DFT results

Crystal	Symmetry	Case	observed	Functional	Result
ZrHf3O8	Pmm2, #25	-1.2% isotropic strain within the (100) plane	-	PBE	lattice parameter along the a axis 3.632 Å; b 7.108 Å; length of lattice vector c 5.179 Å; density ρ 9.374 g/cm3; mean nearest-neighbour distance 2.066 Å; shortest Zr nearest-neighbour distance 2.068 Å
HfCo2Si2	I4/mmm, #139	-0.8% isotropic strain within the (001) plane	-	PBEsol	lattice parameter along the a axis 3.669 Å; length of lattice vector c 9.612 Å; density ρ 9.049 g/cm3; mean nearest-neighbour distance 2.341 Å; shortest Hf nearest-neighbour distance 2.841 Å; distance from Hf to its farthest first-shell neighbor 3.023 Å
IrOsSe4	P2/m, #10	-	-	rVV10	lattice parameter along the a axis 5.311 Å; b 3.694 Å; length of lattice vector c 6.489 Å; density ρ 9.109 g/cm3; mean nearest-neighbour distance 2.533 Å; lattice parameter β (conventional cell) 90.07 °
Nb3Ta3As2P4	Cm, #8	-3% isotropic strain within the (001) plane	-	PBE	lattice parameter along the a axis 11.66 Å; b 3.262 Å; length of lattice vector c 10.47 Å; density ρ 9.506 g/cm3; mean nearest-neighbour distance 2.520 Å; shortest P nearest-neighbour distance 2.486 Å
TiHf3N2	Amm2, #38	+1.2% [001] uniaxial strain	-	PBEsol	lattice parameter along the a axis 3.169 Å; b 7.478 Å; length of lattice vector c 7.307 Å; density ρ 11.73 g/cm3; mean nearest-neighbour distance 2.160 Å; shortest N nearest-neighbour distance 2.100 Å
Ni4SiGe3	Pm	-	-	r2SCAN	lattice parameter along the a axis 5.288 Å; b 3.395 Å; length of lattice vector c 5.764 Å; density ρ 7.714 g/cm3; mean nearest-neighbour distance 2.310 Å; lattice parameter β (conventional cell) 90.02 °
M'-TaYO4	-	-	a = 5.109, c = 5.296 Å (powder, synchrotron X-ray diffraction, on the paper's own axes); TaYO4 (M' monoclinic, P2/c): density 7.55 g/cm³ (lightly doped phosphor)	PBE	lattice parameter along the a axis 5.139 Å; b 5.526 Å; length of lattice vector c 5.327 Å; density ρ 7.376 g/cm3; mean nearest-neighbour distance 1.983 Å; lattice parameter β (conventional cell) 96.41 °
TaHfC2	R-3m, #166	-	Ta0.5Hf0.5C (alloy, rock salt, Fm-3m): density 13.6 g/cm³ (X-ray diffraction)	PBE	lattice parameter along the a axis 3.220 Å; length of lattice vector c 15.84 Å; density ρ 13.43 g/cm3; mean nearest-neighbour distance 2.265 Å
Heusler LuCu2In	Fm-3m	at 10 GPa	LuCu2In (MnCu2Al type, Fm-3m) at ambient pressure: a = 6.509 Å	PBE	lattice parameter along the a axis 6.378 Å; density ρ 10.67 g/cm3; mean nearest-neighbour distance 2.762 Å; shortest In nearest-neighbour distance 2.762 Å; distance from In to its farthest first-shell neighbor 2.762 Å; volume strain ε_V -8.611 %
Ti3Sr2BaO9	P4/mmm, #123	-0.8% isotropic strain within the (001) plane	-	r2SCAN	lattice parameter along the a axis 3.910 Å; length of lattice vector c 11.89 Å; density ρ 5.483 g/cm3; mean nearest-neighbour distance 2.119 Å; shortest O nearest-neighbour distance 1.952 Å; distance from O to its farthest first-shell neighbor 2.034 Å
Sn2CuAg5	Pm, #6	+1% [001] uniaxial strain	-	PBEsol	lattice parameter along the a axis 5.022 Å; b 4.694 Å; length of lattice vector c 5.949 Å; density ρ 9.950 g/cm3; mean nearest-neighbour distance 2.848 Å; shortest Ag nearest-neighbour distance 2.811 Å
TiZrSi2	Pmn2_1, #31	-	-	PBE	lattice parameter along the a axis 3.727 Å; b 6.771 Å; length of lattice vector c 5.184 Å; density ρ 4.957 g/cm3; mean nearest-neighbour distance 2.544 Å; shortest Ti nearest-neighbour distance 2.590 Å